Calculated properties

Formula  Space group  System  Theory  Remark  Result  expt.
Hf2TiSi2  P4/mbm, no. 127  Ti_{Hf}^0 center, 30-atom simulation cell  r2SCAN  -  average nearest-neighbor outward relaxation at the defect site -0.043 Å; maximum displacement of a host atom from its unrelaxed position 0.060 Å  -
Be4B  P4/nmm  -  r2SCAN  -  lattice parameter a 3.344 Å; unit-cell edge length c 7.024 Å  a = 3.38, c = 7.06 Å (295 K)
Ba2TiSnO6  Fm-3m, no. 225  Al_{Sn} center, site fraction 1/4  BLYP  doubtful  total spin magnetic moment of the cell 0.005 μ_B; largest single-site spin moment (m_max) 0.001 μ_B  -
HfZr2Se3Te3  P3m1  neutral Zr vacancy (next to 3 Se and 3 Te), 36-atom cell  r2SCAN  -  density of electronic states g(E) within roughly 0.4 eV on either side of the Fermi level 0.215 states/eV per atom  -
Ti3GaC  P4/mbm, no. 127  (100) surface, 8.7 Å thick film  r2SCAN  -  average nearest-neighbour interatomic distance 2.175 Å; slab thickness between the outermost nuclei 7.933 Å; separation of the closest pair of atoms 1.942 Å  -
BaGaAl  P3m1, no. 156  Ba_{i}^0 center, 54-atom simulation cell  N12  -  density of electronic states g(E) within roughly 0.4 eV on either side of the Fermi level 0.699 states/eV per atom  -
Sr2HfSnO6  P2_1/c, no. 14  Nb_{Hf} center, site fraction 1/4  r²SCAN-L  doubtful: it includes the strain energy of another functional's geometry  substitution energy E_sub 3.52 eV  -
BaInGe  P3m1, no. 156  (11-20) surface, 11.4 Å thick film  HSE06  -  density of electronic states g(E) within roughly 0.2 eV on either side of the Fermi level 0.305 states/eV per atom  -
C49 TiSi2  Cmcm  -  HSE06  -  density of electronic states g(E) within roughly 0.4 eV on either side of the Fermi level 0.216 states/eV per atom  -
Co2Pd5AuNi6  C2, no. 5  -  HSE06  -  magnetic moment 0.78 μ_B/atom  -
NbRuCu  I4mm, no. 107  (110) surface, 6.8 Å thick film  HSE06  -  electron work function 4.64 eV  -
In7GaSe8  R3m, no. 160  2D slab, 2-layer-thick film  r²SCAN+rVV10  doubtful  electron affinity 4.47 eV  -
LiNbTe2  P63/mmc  Ti substituting for Nb, 1 in 8  LDA  doubtful: it includes the strain energy of another functional's geometry  substitution energy E_sub -0.53 eV  -
full-Heusler Co2FeSi  -  Pt_{Fe} center, 25% Pt-doped  PBEsol  -  density of electronic states g(E) within roughly 0.4 eV on either side of the Fermi level 0.797 states/eV per atom; degree of spin polarisation around E_F -48.45 %; total spin magnetic moment of the cell 17.28 μ_B; largest single-site spin moment (m_max) 2.720 μ_B  -
Cu2GeSTe2  Imm2, no. 44  (100) surface, 4.2 Å thick film  PBEsol  -  electron affinity 4.01 eV  -
BaRhGe3  I4mm, no. 107  (100) surface, 4.5 Å thick film  r2SCAN  -  average nearest-neighbour interatomic distance 2.633 Å; slab thickness between the outermost nuclei 3.009 Å; separation of the closest pair of atoms 2.426 Å  -
Mn2Co3Si  Cmmm, no. 65  -  SevenNet-l3i5 (machine-learned potential)  -  atomic volume 11.3 Å^3/atom  -
Ca4Pt3  R-3m, no. 166  (10-11) surface, 4.1 Å thick film  r2SCAN  -  surface energy γ 0.78 J m-2  -
UAsS  I4/mmm, no. 139  -  MS-PBEl  -  calculated energy gap 0.00 eV  UAsS (P4/nmm): band gap 0 eV (a metal, no gap)
potassium cyanide  Cc, no. 9  (010) surface, 4.4 Å thick film  r2SCAN  doubtful: it includes the strain energy of another functional's geometry  surface energy γ 0.20 J m-2  -
BaGa3Al4  P4/mmm, no. 123  Ca_{Ba} center, site fraction 1/4  HSE06  -  density of electronic states g(E) within roughly 0.4 eV on either side of the Fermi level 0.222 states/eV per atom  -
NbMnRh6  P4/mmm, no. 123  Va_{Rh}^0 center (site 2 of 2), 32-atom simulation cell, with respect to the elemental phases  PBEsol  -  ΔE_f 2.60 eV  -
Zn7SSe6  Imm2, no. 44  Va_{Zn}^0 center (site 3 of 4), 28-atom simulation cell, with respect to the elemental phases  HSE06  doubtful: it includes the strain energy of another functional's geometry  ΔE_f 4.35 eV  -
CoNi4Cu3  P2/m, no. 10  Va_{Ni}^0 center (next to 8 Cu and 4 Ni), 32-atom simulation cell  HSE06  doubtful: the run may have ended in a false, metastable or unconverged electronic or spin state  density of electronic states g(E) within roughly 0.4 eV on either side of the Fermi level 0.283 states/eV per atom; degree of spin polarisation around E_F -21.22 %; total spin magnetic moment of the cell 19.7 μ_B; largest single-site spin moment (m_max) 2.173 μ_B  -